{"compound": "stannite CZGeSe", "system": "(110) biaxial strain, ε = +0.75%", "lab value": "unstrained Cu2ZnGeSe4 (I-42m): volume = 21.73 Å³/atom (diffraction)", "method": "HSE06", "volume per atom [Å³ per atom]": 22.3}
{"compound": "Y₃Sc₃Al₂N₈", "space_group": "R3m", "system": "+1.5% uniaxial strain parallel to [11̄00]", "method": "PBEsol", "volume per atom [Å³ per atom]": 11.7}
{"compound": "BaPbSn₂O₆", "space_group": "Pmm2", "system": "(010) biaxial strain, ε = -1.5%", "method": "SevenNet-l3i5 (machine-learned potential)", "volume per atom [Å³ per atom]": 14.2}
{"compound": "YPd₅Al₄", "space_group": "P4/mmm", "system": "+0.75% uniaxial strain parallel to [100]", "method": "r²SCAN+SOC", "volume per atom [Å³ per atom]": 15.5}